First-principles data

* NiBSb2 in Cmmm: r²SCAN+rVV10 magnetization M 0.00 μB per atom
* CdSnGe₂Te₄ in P4/mmm: r²SCAN+rVV10 formation energy per atom -0.17 eV/atom
* ferrous chromate in I4₁md: r²SCAN+U magnetization M 1.00 μB per atom
* BeAl₂Sn₂N₄ in P3m1: r²SCAN+rVV10 magnetization M 0.00 μB per atom
* AlTi₃N₅ in C2/m: PET-MAD, harmonic, on a structure that the potential relaxed and DFT didn't lowest zone-center optical phonon frequency (MLIP, imaginary shown as negative) 110 1/cm, ML-potential frequency of the top Gamma-point phonon excluding the LO shift 922 1/cm, lowest phonon frequency at cell-doubling wavevectors from a machine-learning potential (negative if imaginary) 51 1/cm, imaginary soft-mode frequency from an ML potential (most negative value, 0 if none) 0 1/cm, maximum phonon frequency (machine-learning potential) 922 1/cm, average phonon frequency from a machine-learning interatomic potential 431 1/cm
* KBi₂CuS₄ in Cmc2₁: r²SCANh calculated bandgap energy 1.50 eV
* Ba₃Sm₄O₉ in R-3c: r²SCANh (remark: 4f levels left out) calculated bandgap energy 4.97 eV
* Pt2SnVSe6 in P-1: r²SCAN+rVV10 (remark: the magnetic order is undecided) maximum atomic magnetic moment μ_max 1.84 Bohr magnetons, saturation magnetisation μ_0M_s 0.11 T, magnitude of the spin polarisation of the Fermi-level density of states 26 %, ferromagnetic stabilization energy relative to the lowest competing magnetic order 3 meV per magnetic atom
* SrCdGa₄O₈ in Imm2: r2SCAN B0 102 GPa
* Ba₂WPN₅ in P2₁: r2SCAN calculated direct band gap 2.89 eV
* Ni₂SnO₅ in P-3m1: r²SCAN+U+rVV10 (remark: the magnetic order is undecided) magnetization M 0.25 μB per atom
* Mg2HgCdTe4 in R3m: HSE06, with r²SCAN's spin-orbit correction calculated bandgap of the PV cell absorber 1.05 eV
* MgB2O4 in C2/c: HSE06 calculated direct band gap 9.05 eV
* GaAlB2O6 in C2/c: r2SCAN formation energy per atom -2.60 eV/atom
* VFeP in Pnma: r2SCAN formation energy per atom -0.71 eV/atom
* LaV3SiBi in Amm2: r2SCAN (remark: the magnetic order is undecided) maximum atomic magnetic moment μ_max 2.09 Bohr magnetons, saturation magnetisation μ_0M_s 0.05 T, magnitude of the spin polarisation of the Fermi-level density of states 0.00 %, ferromagnetic stabilization energy relative to the lowest competing magnetic order 1 meV per magnetic atom
* CaAs₂O₆ in P-31m: r²SCAN+rVV10 calculated density 4.64 g/cm³, energy relative to the most stable decomposition products -84 meV atom⁻¹, cohesive energy per atom 4.83 eV/atom
* Co₂NiCu₃As₃ in P2₁/m: r²SCAN+rVV10 (remark: the magnetic order is undecided) magnetization M 0.08 μB per atom
* Fe₃Co₄(11-2) surface in C2/m: r2SCAN surface energy per unit area 2.59 J/m2
* Ce3HfO8 in Pm-3m: r2SCAN elastic shear modulus 85 GPa, Young's modulus 224 GPa
* NiCoMnMo₄B₇N₇SeS₇Br₃Cl₃(0001) surface in P-3: r²SCAN+rVV10 valence band maximum below the vacuum level 6.01 eV
* MgNiZrO₄ in P4/nmm: r²SCAN+U maximum atomic magnetic moment μ_max 1.66 Bohr magnetons, saturation magnetisation μ_0M_s 0.00 T, ferromagnetic stabilization energy relative to the lowest competing magnetic order -88 meV per magnetic atom
* WFe₃Co₈Ga₄ in P4/mmm: r2SCAN elastic shear modulus 101 GPa, Young's modulus 261 GPa
* TiGeO₄ in Cmmm: r2SCAN calculated density 5.17 g/cm³, energy relative to the most stable decomposition products 15 meV atom⁻¹, cohesive energy per atom 5.88 eV/atom
* AlSi₂Bi in Pm: r²SCAN+rVV10 calculated density 5.27 g/cm³, energy relative to the most stable decomposition products 66 meV atom⁻¹, cohesive energy per atom 3.92 eV/atom, N(EF) 0.20 per eV per atom
* Bi2Te3 in R-3m: PBEsol mean atomic volume 33.6 A^3/atom; vs observed: volume 33.95 Å³/atom (diffraction)
* LaTh2 in P-3m1: r²SCAN+rVV10 mean atomic volume 32.2 A^3/atom
* La5Ru3In2 in I213: r2SCAN magnetization M 0.00 μB per atom
* Fe₅Sn₇ in I4mm: PBEsol+DMFT at 600 K with a fixed double counting proportion of states on the magnetic ions at the poorer edge of the DMFT band gap, defined as 0 if the gap is absent or set by a broad band 0.00 %, average long-lived magnetic moment of the Fe atoms from DMFT 1.43 Bohr magnetons
* TiCrSn₄(11-22) surface in P6₂22: r2SCAN surface energy per unit area 0.87 J/m2
* Ba6In4NHOF24 in P1: HSE06 calculated direct band gap 3.58 eV
* Cr₅Te₈ in P-3m1: r2SCAN B0 42 GPa